compound, symmetry, system, method, remark, result, experimental value
InAl5Sb6, Pm, +0.5% biaxial strain in the (001) plane, DFT-PBEsol, -, lattice constant a 7.660 Å; lattice constant b 4.428 Å; lattice constant c 10.74 Å; density 4.468 g/cm³; mean distance to the nearest neighbour 2.679 Å; shortest distance from Sb to its first shell of neighbours 2.654 Å, -
Zr3O, P6_322, at 5 GPa, DFT-r2SCAN, -, lattice constant a 5.589 Å; lattice constant c 5.141 Å; density 6.918 g/cm³; mean distance to the nearest neighbour 2.252 Å; shortest distance from Zr to its first shell of neighbours 2.252 Å; longest distance from Zr to its first shell of neighbours 2.252 Å, "Zr3O (P6322): a = 5.617, c = 5.185 Å (powder, doped, neutron diffraction)"
UPtSn, P-62m, +0.5% uniaxial strain along [1-100], DFT-PBEsol, -, lattice constant a 7.328 Å; lattice constant c 4.129 Å; density 14.35 g/cm³; mean distance to the nearest neighbour 2.854 Å; shortest distance from Sn to its first shell of neighbours 2.773 Å; longest distance from Sn to its first shell of neighbours 2.780 Å, -
OsRhPtNi, Pmmm, +1.2% biaxial strain in the (010) plane, DFT-r2SCAN, -, lattice constant a 3.791 Å; lattice constant b 3.740 Å; lattice constant c 3.854 Å; density 16.62 g/cm³; mean distance to the nearest neighbour 2.663 Å; shortest distance from Ni to its first shell of neighbours 2.663 Å, -
Ba2Sr4N3H3, C2/m, +0.5% biaxial strain in the (010) plane, DFT-HSE06, -, lattice constant a 6.579 Å; lattice constant b 11.36 Å; lattice constant c 6.705 Å; density 4.443 g/cm³; mean distance to the nearest neighbour 2.630 Å; shortest distance from N to its first shell of neighbours 2.550 Å, -
WTa5Al2, P-4m2, -, DFT-r2SCAN, -, lattice constant a 5.138 Å; lattice constant c 5.148 Å; density 13.96 g/cm³; mean distance to the nearest neighbour 2.640 Å, -
orthorhombic CsPbBr3, -, +2% uniaxial strain along [001], DFT-r2SCAN, -, lattice constant a 9.774 Å; lattice constant b 4.595 Å; lattice constant c 17.28 Å; density 4.962 g/cm³; mean distance to the nearest neighbour 3.118 Å; shortest distance from Pb to its first shell of neighbours 2.873 Å, "CsPbBr3 (perovskite, Pnma): a = 5.874 Å (on the paper's own axes); unstrained CsPbBr3 (orthorhombic, Pnma): density = 4.86 g/cm³"
Li2CaPbCl6, R3, +3% uniaxial strain along [0001], DFT-HSE06, -, lattice constant a 6.789 Å; lattice constant c 18.88 Å; density 3.133 g/cm³; mean distance to the nearest neighbour 2.533 Å; shortest distance from Cl to its first shell of neighbours 2.423 Å; longest distance from Cl to its first shell of neighbours 2.949 Å, -
UPdCu4, F-43m, -, DFT-r2SCAN, -, lattice constant a 6.975 Å; density 11.72 g/cm³; mean distance to the nearest neighbour 2.597 Å, -
Lu6In2O, Fm-3m, -, DFT-r2SCAN, -, lattice constant a 9.411 Å; density 10.32 g/cm³; mean distance to the nearest neighbour 2.565 Å, -
TaCl3Br, C2/m, -, r2SCAN+D3(BJ), -, lattice constant a 12.18 Å; lattice constant b 6.859 Å; lattice constant c 8.215 Å; density 4.706 g/cm³; mean distance to the nearest neighbour 2.402 Å; β of the conventional cell 130.9 °, -
Ga2Al3N3P2, R3m, -, DFT-r2SCAN, -, lattice constant a 3.399 Å; lattice constant c 42.57 Å; density 3.794 g/cm³; mean distance to the nearest neighbour 2.002 Å, -
HgInGa4Se8, P-42m, +1% biaxial strain in the (001) plane, DFT-r2SCAN, -, lattice constant a 5.684 Å; lattice constant c 11.65 Å; density 5.410 g/cm³; mean distance to the nearest neighbour 2.494 Å; shortest distance from Se to its first shell of neighbours 2.452 Å; longest distance from Se to its first shell of neighbours 2.679 Å, -
La2Au2AlInGa4, Pmm2, -, DFT-r2SCAN, -, lattice constant a 4.383 Å; lattice constant b 4.398 Å; lattice constant c 11.07 Å; density 8.504 g/cm³; mean distance to the nearest neighbour 2.705 Å, -
Sc5AsSe4, Immm, -, DFT-r2SCAN, -, lattice constant a 3.868 Å; lattice constant b 5.452 Å; lattice constant c 19.34 Å; density 5.011 g/cm³; mean distance to the nearest neighbour 2.711 Å, -
Mn3Cu, Pmmn, -1.5% uniaxial strain along [001], DFT-PBEsol, doubtful, lattice constant a 4.003 Å; lattice constant b 5.007 Å; lattice constant c 4.216 Å; density 8.976 g/cm³; mean distance to the nearest neighbour 2.431 Å; shortest distance from Mn to its first shell of neighbours 2.428 Å, -